First-principles data

When orthorhombic zinc germanium nitride is calculated with DFT (LDA), the computed band gap is 2.08 eV. Experimentally, ZnGeN2 (Pna21) has a band gap of 3.2 eV (powder, diffuse reflectance at room temperature).

We ran HSE06@PBE on tetragonal B2AsSb [P-4m2] and found that its computed band gap is 1.40 eV.

When Fe4Co3Pt [P4/mmm] is calculated with DFT-PBE, the lattice constant a is 5.819 Å, the unit-cell parameter c is 2.880 Å, the density is 10.14 g/cc, the avg. NN distance rNN is 2.467 Å, the d_min(Pt–first shell) is 2.602 Å and the distance from Pt to its farthest first-shell neighbor is 2.909 Å.

When hexagonal SnAl2SiO6 [P-6m2] (at 3 GPa) is calculated with DFT-PBE, the average DOS within approximately ±0.2 eV of the Fermi level is 0.227 states/eV per atom.